DFT results

ordered Hf₂ZrSi₀.₅Ge₀.₅O₈ [#115] by DFT-r2SCAN → volume per atom 12.2 Å³ per atom
wurtzite AlN [P63mc], +0.75% biaxial strain in the (0001) plane by LAK → volume per atom 10.6 Å³ per atom; vs observed: unstrained AlN (P63mc): volume 10.43 Å³/atom (diffraction)
Bi₂Te₂Se [#166] by PET-OMat-S+D3(BJ) (machine-learned potential) → volume per atom 31.6 Å³ per atom
La2RuAlO6 [I4/m] by DFT-PBEsol → volume per atom 11.4 Å³ per atom